DFT results

According to PET-MAD-S 1.6 (machine-learned potential), cubic perovskite CsMgCl3 (Pm-3m) (at 1 GPa) has an average volume per atom of 25.4 A^3/atom.
At the LDA level, trigonal potassium rubidium tin chloride KRbSnCl6 (P3m1) shows a K_0 of 20 GPa.
At the TPSS level, Ta5Hg (P4/mmm) (on the lattice of Zr5Hg) shows a density of electronic states g(E) within roughly 0.2 eV on either side of the Fermi level of 1.099 states/eV per atom.
According to HSE06+D3(BJ), In4TeSe2S (Cm) (-4.5% biaxial strain in the (100) plane, other dimensions held) has a calculated min. direct gap of 1.587 eV, a strain energy per atom of 39.05 meV/atom and a mean biaxial stress (tension positive) of -5.277 GPa.
At the evGW@r2SCAN level, tetragonal cesium rubidium silver chloride CsRbAgCl7 (I-4m2) shows a calculated band gap E_g of 3.01 eV.
At the MACE-MPA-0 (machine-learned potential) level, Mo3WIr2Ni2 (Fmm2) shows a shear sound speed (polycrystalline) of 2.887 km s⁻¹ and a Θ_D (elastic) of 398.1 K.
According to HISS+SOC, tetragonal V-Ni compound VNi (P4/mmm) has a calculated band gap E_g of 0.00 eV.
According to r2SCAN, rhombohedral InGeTe2 (R-3m) has a density of electronic states g(E) within roughly 0.2 eV on either side of the Fermi level of 0.387 states/eV per atom, an average Fermi velocity of 7.644 10⁵ m/s, an orientationally averaged unscreened plasma frequency of 5.052 eV, an ω_p (basal plane) of 4.973 eV, a ħω_p,c of 5.207 eV and a direction-averaged ρλ of 16.77 10⁻¹⁶ Ω m².
At the PBEsol+SOC level, cubic Mn-Fe-Ni-Ga compound MnFeNiGa (F-43m) (at 2.5 GPa) shows a total magnetic moment per atom of 1.00 μB/atom. In the lab, MnFeNiGa (F-43m) at ambient pressure shows a saturation moment per atom of 0.8625 μB (5 K, SQUID magnetometry).
At the PBEsol level, K2NaInBr4 (P2/m) (remark: without LO-TO splitting) shows a highest phonon wavenumber at q = 0 (without LO–TO splitting) of 145 1/cm.
According to r2SCAN, cubic Li-Ga compound Li3Ga (Fm-3m) has a ρ of 2.361 g/cc, an average nearest-neighbor distance ⟨d_NN⟩ of 2.745 Å, a lattice parameter a of 6.339 Å and an avg. NN distance at the Ga site (8 neighbors) of 2.745 Å.
At the HSE06 level, triclinic Li2MgSnSe3S (P1) shows an average volume per atom of 24.8 A^3/atom.